Within PET-OMat-S (machine-learned potential), FeCo4PtNi6 (space group Immm) is found to have a formation energy of 0.0 eV/atom.
Within optB86b-vdW, monoclinic InAl₂As₃ (space group No. 9) (remark: doubtful: it includes the strain energy of another functional's geometry) is found to have a formation energy of -0.4 eV/atom.
hexagonal Al₃PAs₂ (space group No. 186) was studied in r2SCAN+D3(BJ), where its formation energy equals -0.6 eV/atom.
orthorhombic AuCd₂GaO₄ (space group No. 39) was studied in TPSS (remark: doubtful: it includes the strain energy of another functional's geometry), where its formation energy equals -0.9 eV/atom.
Within r²SCAN, USSe (space group Pnma) is found to have a formation energy of -1.7 eV/atom.
Within r2SCAN+D4, an atomically thin sheet of trigonal antimony(III) telluride (Sb₂Te₃) (space group No. 164) (layer count 1) (remark: doubtful: it includes the strain energy of another functional's geometry) is found to have a formation energy of -0.1 eV/atom.
rhombohedral Sc₄RhPd₂Ag (space group No. 166) was studied in r²SCAN, where its formation energy equals -0.8 eV/atom.
Within HSE06, Zr3Mn3Ge2Si (space group P-62m) (remark: doubtful: it includes the strain energy of another functional's geometry) is found to have a formation energy of -0.6 eV/atom.
hexagonal Y₃Ir₂NiAl₃ (space group No. 189) was studied in r²SCAN, where its formation energy equals -0.9 eV/atom.
orthorhombic HfRh₃In₂ (space group No. 65) was studied in MACE-MPA-0 (machine-learned potential) (remark: doubtful: it relaxed to a cell whose proportions differ from the given one's by over 8%), where its formation energy equals -0.7 eV/atom.
hexagonal SnSiO₄ (space group No. 186) was studied in HSE06, where its formation energy equals -2.1 eV/atom.
trigonal Sb₄TeSe₃Br₄ (space group No. 156) was studied in r²SCAN (remark: doubtful: it includes the strain energy of another functional's geometry), where its formation energy equals -0.5 eV/atom.
Within r2SCAN+D3(BJ), an atomically thin sheet of monoclinic TaS₅ (space group No. 11) (layer count 1) is found to have a formation energy of -0.6 eV/atom.
Within GGA-PBEsol, trigonal Ta₃Nb₄C₂N₅ (space group No. 156) is found to have a formation energy of -1.0 eV/atom.
Ba3Au3In6Si2Ge (space group Fmm2) was studied in r²SCAN, where its formation energy equals -0.6 eV/atom.
La6Ni4N6SbP3 (space group Amm2) was studied in HSE06, where its formation energy equals -1.2 eV/atom.
tetragonal CoPtCu (space group No. 107) was studied in HSE06 (remark: doubtful: it includes the strain energy of another functional's geometry), where its formation energy equals -0.2 eV/atom.
Within r2SCAN+D3(BJ), a sheet of Mo2SSe2Te (space group C2/m) (1 layer) is found to have a formation energy of -0.6 eV/atom.
Within HSE06, Sc3PdPt2Sn3 (space group P-62m) (remark: doubtful: it includes the strain energy of another functional's geometry) is found to have a formation energy of -1.1 eV/atom.
Within SevenNet-l3i5 (machine-learned potential), tetragonal MgZnFe₂Pd₁₂ (space group No. 139) is found to have a formation energy of -0.3 eV/atom.
orthorhombic Cs₂AgAuBr₅Cl (space group No. 42) was studied in GGA-PBEsol, where its formation energy equals -1.1 eV/atom.
Within r2SCAN+SOC, monoclinic MgCu₂SiSe₃Te (space group No. 8) is found to have a formation energy of -0.5 eV/atom.
Si4CSn3 (space group Cm) was studied in r²SCAN, where its formation energy equals 0.3 eV/atom.
Within r2SCAN+SOC, Mo2Rh2Pt5 (space group C2/m) (remark: doubtful: it includes the strain energy of another functional's geometry) is found to have a formation energy of -0.3 eV/atom.
trigonal Ru₃CuAl₂ (space group No. 164) was studied in HSE06 (remark: doubtful: it includes the strain energy of another functional's geometry), where its formation energy equals -0.3 eV/atom.
monoclinic InGa₅S₈ (space group No. 10) was studied in PET-OMat-S (machine-learned potential) (remark: doubtful: it includes the strain energy of another functional's geometry), where its formation energy equals -0.5 eV/atom.
Within GGA-PBEsol, BaSr3La2O6 (space group C2) is found to have a formation energy of -2.8 eV/atom.
Within LAK, rhombohedral TaIrCu₃Ni (space group No. 160) (remark: doubtful: it includes the strain energy of another functional's geometry) is found to have a formation energy of -0.1 eV/atom.
orthorhombic ZrCoSi (space group No. 62) was studied in LDA (remark: doubtful: it includes the strain energy of another functional's geometry), where its formation energy equals -1.0 eV/atom.
rhombohedral CsBiSTe (space group No. 160) was studied in HSE06, where its formation energy equals -0.7 eV/atom.
β-sodium disulfide was studied in r²SCAN, where its formation energy equals -1.0 eV/atom. Experiment gives it a formation enthalpy of -398 kJ/mol for Na2S2 (powder, 298.15 K, experimental value quoted from the National Bureau of Standards tables).
monoclinic Zr₂Nb₂Fe₄AsP₃ (space group No. 6) was studied in LDA (remark: doubtful: it includes the strain energy of another functional's geometry), where its formation energy equals -1.1 eV/atom.